Formula	Symmetry	System	measured	Method	Remark	Result
orthorhombic Ag<sub>2</sub>AuCu<sub>5</sub>	#38	under 15 GPa	-	DFT (r2SCAN)	doubtful: two programs disagree under PBEsol	refractive index at 589 nm 0.813; refractive index at 193 nm 1.106
orthorhombic TaCoNi<sub>2</sub>	#38	(001)-plane biaxial strain: +3%	-	DFT-PBEsol	doubtful: two programs disagree under PBEsol	refractive index at 589 nm 4.776; extinction coefficient at 589 nm 4.162; extinction coefficient at 193 nm 2.432
tetragonal Ti<sub>3</sub>Fe<sub>4</sub>Ga	#123	-	-	DFT-PBEsol	doubtful: two programs disagree under PBEsol	refractive index at 589 nm 4.704; extinction coefficient at 589 nm 3.924; extinction coefficient at 193 nm 2.390
Ta3W2Mo3	Pmmm	+2% biaxial strain in the (001) plane	-	DFT-PBEsol	doubtful: two programs disagree under PBEsol	refractive index at 589 nm 3.114; extinction coefficient at 589 nm 3.032; extinction coefficient at 193 nm 2.870
Hf2PtS6	R-3	at 2 GPa	-	OFR2	doubtful	refractive index at 589 nm 3.550; extinction coefficient at 589 nm 1.310
orthorhombic Nb<sub>4</sub>RhCu	#65	-	-	DFT (r2SCAN)	doubtful: two programs disagree under PBEsol	refractive index at 589 nm 3.268
orthorhombic V<sub>2</sub>Al	#63	-	-	DFT-PBEsol	-	refractive index at 589 nm 3.505; refractive index at 193 nm 1.516; extinction coefficient at 193 nm 2.140
monoclinic Na<sub>2</sub>SnSeTe	#11	-	-	DFT-PBEsol	-	refractive index at 589 nm 3.047; extinction coefficient at 589 nm 0.492; refractive index at 193 nm 1.261; extinction coefficient at 193 nm 1.697
Ba2Sc2Sn2O	I4/mmm	-	-	OFR2	doubtful	refractive index at 589 nm 3.036
trigonal ScSnIO<sub>6</sub>	#149	-	-	DFT-PBEsol	doubtful: two programs disagree under PBEsol	refractive index at 589 nm 3.260; extinction coefficient at 589 nm 0.462; refractive index at 193 nm 1.680; extinction coefficient at 193 nm 1.889
tetragonal Mg<sub>2</sub>Y<sub>3</sub>	#123	under 6 GPa	-	DFT (LDA)	doubtful	refractive index at 589 nm 2.977; refractive index at 193 nm 1.088
trigonal Hf<sub>2</sub>TiSe<sub>3</sub>Te<sub>3</sub>	#156	-	-	r2SCAN+rVV10	-	refractive index at 589 nm 2.960; refractive index at 193 nm 1.865; extinction coefficient at 193 nm 1.805
PbGe2Si5	Pmm2	at 8 GPa	-	DFT-PBEsol	doubtful	refractive index at 589 nm 5.074; extinction coefficient at 589 nm 0.754
In4Al2Sb3As3	P-4m2	+2.4% biaxial strain in the (001) plane	-	TASK	doubtful	refractive index at 589 nm 3.538; extinction coefficient at 589 nm 0.473
cubic MnFe<sub>3</sub>N<sub>4</sub>	#215	-	-	DFT (r2SCAN)	doubtful: two programs disagree under PBEsol	refractive index at 589 nm 3.044; extinction coefficient at 589 nm 4.131; extinction coefficient at 193 nm 1.662
tetragonal Ba<sub>3</sub>SrNi<sub>2</sub>P<sub>2</sub>O<sub>12</sub>	#115	-	-	DFT-PBEsol	-	refractive index at 589 nm 1.738; refractive index at 193 nm 2.318; extinction coefficient at 193 nm 0.420
tetragonal V<sub>7</sub>Si	#139	-	-	DFT (r2SCAN)	-	refractive index at 589 nm 3.452; refractive index at 193 nm 1.154
LaTeO	Cmce	-	-	DFT-PBEsol	doubtful	refractive index at 589 nm 2.736; extinction coefficient at 589 nm 1.934
tetragonal FePdP	#129	-	-	DFT (r2SCAN)	doubtful: two programs disagree under PBEsol	refractive index at 589 nm 3.256; extinction coefficient at 589 nm 2.365
ZnGeN2	R-3m	-	ZnGeN2 (alloy, P63mc): refractive index = 2.35 (film, at 632.8 nm, rutile prism coupling)	DFT (r2SCAN)	doubtful: two programs disagree under PBEsol	refractive index at 589 nm 4.875; extinction coefficient at 193 nm 1.627
monoclinic Rb<sub>2</sub>SnSeTe	#11	-	-	r2SCAN50	-	refractive index at 589 nm 2.263; extinction coefficient at 589 nm 0.000; refractive index at 193 nm 2.177; extinction coefficient at 193 nm 1.026
Nb	Im-3m	+1.6% biaxial strain in the (110) plane	unstrained Nb (Im-3m): refractive index = 2.83 (at 632.8 nm)	DFT (r2SCAN)	doubtful: two programs disagree under PBEsol	refractive index at 589 nm 2.955
tetragonal Ba<sub>3</sub>In<sub>2</sub>O<sub>6</sub>	#139	-2.4% biaxial strain in (001), no Poisson relaxation	-	hybrid DFT (HSE06)	-	refractive index at 589 nm 2.016; extinction coefficient at 589 nm 0.000; refractive index at 193 nm 2.247; extinction coefficient at 193 nm 0.344
Ta2NbWCo8	P-4m2	-	-	DFT-PBEsol	-	refractive index at 589 nm 2.638; refractive index at 193 nm 1.290
RuO2	P42/mnm	+6.75% shear strain between [100] and [001]	-	DFT-PBEsol	-	refractive index at 589 nm 0.802; refractive index at 193 nm 2.217
orthorhombic MgCd<sub>3</sub>	#59	-	-	DFT-PBEsol	doubtful	refractive index at 589 nm 1.356
trigonal Mo<sub>3</sub>CrAl<sub>2</sub>C<sub>2</sub>	#156	-	-	DFT-PBEsol	-	refractive index at 589 nm 3.247; refractive index at 193 nm 2.013; extinction coefficient at 193 nm 2.848
HfZrGe2O8	P-42m	-	-	hybrid DFT (HSE06)	doubtful: two programs disagree under PBEsol	refractive index at 589 nm 2.121
Sc3Sn	Pm-3m	-	-	DFT-PBEsol	-	refractive index at 589 nm 2.556; extinction coefficient at 193 nm 2.384
tetragonal Mn<sub>2</sub>IrCo<sub>2</sub>PdGa<sub>2</sub>	#115	under 8 GPa	-	DFT-PBEsol	doubtful: two programs disagree under PBEsol	refractive index at 589 nm 3.556; extinction coefficient at 589 nm 2.989
orthorhombic Fe<sub>4</sub>Co<sub>3</sub>PtB<sub>4</sub>	#38	-	-	DFT (r2SCAN)	-	refractive index at 589 nm 3.459; refractive index at 193 nm 1.711
orthorhombic Ta<sub>2</sub>O<sub>5</sub> (tantalum(V) oxide)	#62	-	Ta2O5 (phase not stated): refractive index = 2.24 (single crystal, at 514.5 nm)	DFT (r2SCAN)	doubtful: two programs disagree under PBEsol	refractive index at 589 nm 2.230; refractive index at 193 nm 2.093; extinction coefficient at 193 nm 0.931